With PBE, we obtain for Hg2PF [No. 160] a density of states within about 0.2 eV of the Fermi energy of 0.214 states/eV per atom and a mean Fermi velocity ⟨v_F⟩ of 4.798 10⁵ m/s.

Calculations on Al6N3PAs2 [No. 8] with revPBE+D3(BJ) yield a formation enthalpy of -0.68 eV/atom.

Calculations on Ba2TiSnO6 [No. 123] (+1% equibiaxial strain in (001), other strain components zero) with PBEsol yield an avg. NN distance r_NN of 2.179 angstrom, a min. Ti–1NN distance of 1.946 angstrom and a first-shell Ti bond distance (max.) of 2.054 angstrom.

Calculations on a 2D form of BiTeCl (uniaxial Δa/a_0 = +0.8%, with a the shortest lattice vector) with SCAN yield an E_strained − E_unstrained of 0.165 meV atom⁻¹ and a uniaxial membrane stress (negative in compression) of 0.189 N/m.

Calculations on Ag3CuNi2Sn2 [No. 38] with PET-OMat-S (machine-learned potential) yield a minimum optical phonon frequency ω_min at the Γ point (imaginary modes negative) of 58.26 cm⁻¹.

Calculations on Hf2ZrTiS8 [No. 111] (under an applied pressure of 5 GPa) with PBE (remark: doubtful) yield a hole conductivity effective mass (directional harmonic mean) of 0.827 m_0.

With vdW-DF2, we obtain for MgCd4ZnS6 [No. 156] (-1.2% equibiaxial strain in (10-10)) a hole conductivity effective mass (directional harmonic mean) of 0.483 m_0.

Calculations on RuCoNiGe6 [No. 156] (shear strain of +3.6% between the [1-100] and [0001] directions) with PBEsol yield an avg. NN distance r_NN of 2.430 angstrom, a min. Ru–1NN distance of 2.475 angstrom and a first-shell Ru bond distance (max.) of 2.591 angstrom.

Calculations on KYCrO3 [No. 44] with PBE (remark: not the ground state; doubtful: it includes the strain energy of another functional's geometry) yield a formation enthalpy of -2.11 eV/atom.

Calculations on α-Ti3AlC2 (-1% equibiaxial strain in (0001)) with PET-OMAD-S (machine-learned potential) yield an E_strained − E_unstrained of 2.871 meV atom⁻¹ and a half-trace of the in-plane stress tensor (compression negative) of -3.753 GPa.

Calculations on a 2D form of CdSe with HSEsol (remark: doubtful) yield an ionization potential (IP) of 5.99 eV.

With HSE06@PBE, we obtain for NaLaZr2O6 [Imm2] a computed bandgap of 5.60 eV.

With PBEsol, we obtain for ordered NiGe0.25Si0.75 [No. 146] (remark: doubtful: it includes the strain energy of another functional's geometry) a formation enthalpy of -0.39 eV/atom.

Calculations on MnFe2 [No. 164] with MEAM (force field) (remark: without LO-TO splitting) yield an ω_max(Γ) of 225 cm⁻¹.

Calculations on LaB12Pb [P4/mmm] with PBEsol yield a computed bandgap of 0.00 eV.

With PET-MAD-S 1.6+D3(BJ) (machine-learned potential), we obtain for BiTe [No. 164] (-1% equibiaxial strain in (0001)) a mean atomic volume of 34.6 Å³/atom. As measured, unstrained BiTe (P-3m1) has a volume of 33.94 Å³/atom (diffraction).

With r²SCAN+rVV10, we obtain for In2Ga2SeTe3 [No. 42] (+1.5% equibiaxial strain in (100)) a hole conductivity effective mass (directional harmonic mean) of 0.377 m_0.

Calculations on Sr2HfSnO6 [P4/mmm] with SCAN (remark: doubtful: it includes the strain energy of another functional's geometry) yield a formation enthalpy of -3.12 eV/atom.

With rev-vdW-DF2, we obtain for molybdomenite (PbSeO3) (uniaxially strained by +0.5% along [100]) a computed minimum direct band gap of 2.885 eV. Measurements on unstrained PbSeO3 (P21/m) find a band gap of 3.17 eV.

Calculations on SrMn4Ga12 [Im-3m] with PBE yield a mean atomic volume of 23.4 Å³/atom.

With PBEsol, we obtain for a 2D form of NiCl2 (isotropic in-plane strain of +2.4%) a conduction band minimum below the vacuum level of 5.47 eV.

Calculations on rhombohedral CsGeCl3 [No. 160] (+1.5% equibiaxial strain in (0001), other strain components zero) with PBE yield an E_strained − E_unstrained of 0.566 meV atom⁻¹ and a half-trace of the in-plane stress tensor (compression negative) of 0.290 GPa.

With PBEsol, we obtain for WSnS4 [No. 74] a mean atomic volume of 22.3 Å³/atom.

With rev-vdW-DF2, we obtain for alpha-Ta5Si3 [No. 140] (remark: doubtful: it includes the strain energy of another functional's geometry) a formation enthalpy of -0.59 eV/atom. Experimentally, it has a formation enthalpy of -334.9 kJ/mol.

Calculations on ordered Cd0.75Zn0.25Se [No. 166] with AM05 yield a density of states within about 0.2 eV of the Fermi energy of 0.327 states/eV per atom.

With PBE, we obtain for Sb4TeSe [P-3m1] (remark: doubtful: it includes the strain energy of another functional's geometry) a formation enthalpy of -0.05 eV/atom.

With MACE-MPA-0 (machine-learned potential), we obtain for Co2PI [R-3m] a formation enthalpy of -0.12 eV/atom.

With r2SCAN, we obtain for TaNbO5 [No. 26] (-2.25% equibiaxial strain in (001)) a lattice constant a of 3.478 angstrom, a b-axis length of 11.79 angstrom, a c-axis lattice parameter of 5.640 angstrom, a ρ_calc of 5.080 g cm⁻³, an avg. NN distance r_NN of 1.853 angstrom and a min. Ta–1NN distance of 1.822 angstrom.

Calculations on KMnH3 [No. 221] (without spin polarization) with LDA (remark: doubtful: it includes the strain energy of another functional's geometry) yield a total energy relative to the ferromagnetically initialized calculation of 875.6 meV per Mn atom.

With PBE, we obtain for HfNbSi2 [Cmmm] a mean atomic volume of 16.7 Å³/atom.

With LDA, we obtain for WMoSe2Te2 [No. 6] (uniaxially strained by -2% along [100]) a density of states within about 0.4 eV of the Fermi energy of 0.291 states/eV per atom.

Calculations on HfO2 [No. 137] with CHGNet 0.3.0+D3(BJ) (machine-learned potential) yield a minimum optical phonon frequency ω_min at the Γ point (imaginary modes negative) of -150.6 cm⁻¹.